First-principles data

SrCd2SbP (P21/m); r2SCAN+rVV10; DOS effective mass of electrons mde: 0.50 m_e; minimum directional electron effective mass: 0.15 m_e; maximum directional electron effective mass: 3.14 m_e; energy separation to the next conduction band at the CBM: 0.48 eV; m*_DOS,h: 0.32 m_e; lowest hole effective mass in any crystal direction: 0.09 m_e
HgZrV2O8 (I-4, #82), temperature: 300; Boltzmann equation in PET-OMat (on a structure that the potential relaxed and DFT didn't); mean free path above which phonons carry half of the heat at 300 K (Boltzmann transport, machine-learned potential): 4.0 nm
Cs2Au2Hg (Cm, #8); DFT (r2SCAN); ΔEf: -0.3 eV/atom
CsKTeS2 (Cmc21, #36); r2SCAN+rVV10; theoretical E_gap: 1.6 eV
Zr3Te4 (P-3m1, #164); r2SCAN+D4; net spin moment: 0.0 Bohr magnetons per atom
Li3MoF6 (R3, #146); r2SCAN+U; mean atomic volume: 10 Å³/atom
δ-titanium dihydride (Fm-3m, #225); DFT (PBEsol); intrinsic resistivity at 300 K: 68 μΩ-cm; vs expt.: resistivity = 71 μΩ cm (polycrystal, 298 K, AC impedance at 10 Hz)
Heusler ScNi2Al; DFT (r2SCAN); crystallographic density Dx: 5.80 g/cc; energy above the convex hull of competing phases: -12 meV atom⁻¹; energy of cohesion: 4.85 eV/atom; N(EF): 0.54 per eV per atom
PbBiTeI3 (P3m1, #156); vdW-DF3-opt2; mean atomic volume: 40 Å³/atom
SrSn4 (Cmcm, #63); DFT (r2SCAN); crystallographic density Dx: 6.45 g/cc; energy above the convex hull of competing phases: 69 meV atom⁻¹; energy of cohesion: 3.26 eV/atom; N(EF): 0.47 per eV per atom
3R-zirconium(II) chloride; HSE06+D3; electronic contribution to the dielectric constant: 8.78; lowest Γ-point optical vibrational wavenumber: 209 1/cm; highest phonon frequency at Γ with the non-analytical term correction: 367 1/cm
K2Ti3O7 (P21/m); r2SCAN+rVV10; ΔEf: -3.1 eV/atom
BaPb3Bi4 (P4/mmm); r2SCAN+rVV10, for the best-conducting or the mean polarisation; Epl of the lowest plasmon mode (best-conducting or average polarization): 11.78 eV
LiAl(TeO3)2 (P21/c, #14); DFT (r2SCAN); crystallographic density Dx: 5.49 g/cc; energy above the convex hull of competing phases: 79 meV atom⁻¹; energy of cohesion: 4.44 eV/atom
ScZn2 (P6/mmm, #191), element: Zn; PBEsol, harmonic; lowest non-acoustic phonon frequency at Γ using the PBEsol functional (negative values denote imaginary modes): 116 1/cm; PBEsol maximum zone-center phonon frequency without the nonanalytic term: 227 1/cm; lowest cell-doubling zone-boundary phonon frequency from PBEsol (imaginary frequencies given as negative): -16 1/cm; largest imaginary phonon frequency from PBEsol (shown as negative, 0 if none): -16 1/cm; upper edge of the PBEsol phonon spectrum: 264 1/cm
Cu2Te (P-3m1); r2SCAN+rVV10; net spin moment: 0.0 Bohr magnetons per atom